| compound | space group | experiment | theory | remark | result |
|---|---|---|---|---|---|
| HfO₄Ra₂ | No. 62 | - | G0W0@r2SCAN | - | G0W0 Fermi surface complexity factor for holes 1.3; minimum directional hole effective mass (G₀W₀) 4.72 m_e; hole mass mh at the G_0W_0 level (max. over directions) 37.63 m_e; assured hole complexity factor (G0W0) 1.3; assured hole DOS mass mdh from single-shot GW 7.70 m_e |
| LiRu7Rh4 | P3m1 | - | DFT (PBEsol) | - | modulus of rigidity 126 GPa; Young's modulus of elasticity 323 GPa |
| BrK₃Mo₂O₇(11-21) surface | No. 194 | - | r2SCAN+rVV10 | perhaps lowered by a distortion | E_surf 0.2 J/m² |
| Cu₂NiO₄Ti | No. 13 | - | r2SCAN+U | - | net magnetization 0.0 μB/atom |
| BLiTe₂ | No. 122 | - | DFT (r2SCAN) | - | mean atomic volume 24 Å3/atom |
| GaMg₃N | No. 221 | - | DFT (r2SCAN) | - | enthalpy of formation -0.5 eV per atom |
| D019 ZrNi3 | P63/mmc | - | DFT (r2SCAN) | - | enthalpy of formation -0.4 eV per atom |
| Bi5Pd2Ge3Sb5O30 | P312 | - | hybrid DFT (HSE06) | - | calculated direct gap Eg^dir 2.49 eV |
| Au₄Pd₂Sc₃(1 1 2) surface | No. 139 | - | DFT (r2SCAN) | - | E_surf 1.3 J/m² |
| In₂SSe | No. 160 | - | Meep, on r2SCAN+rVV10 with the gap of HSE06 | - | wire-grid polarisation extinction ratio for 248 nm light 41.5 dB; wire-grid polarizer transmittance at 248 nm 40 % |
| Al₂Ga₃In | No. 123 | - | DFT (PBEsol) | - | mass per unit volume 5.67 g/cm³; energy above the lowest-energy combination of other phases 45 meV atom⁻¹; electronic density of states at the Fermi level N(EF) 0.40 per eV per atom |
| GeSe | R3m | GeSe (Pnma): volume 22.91 Å³/atom (diffraction) | r2SCAN+rVV10 | - | mean atomic volume 24 Å3/atom |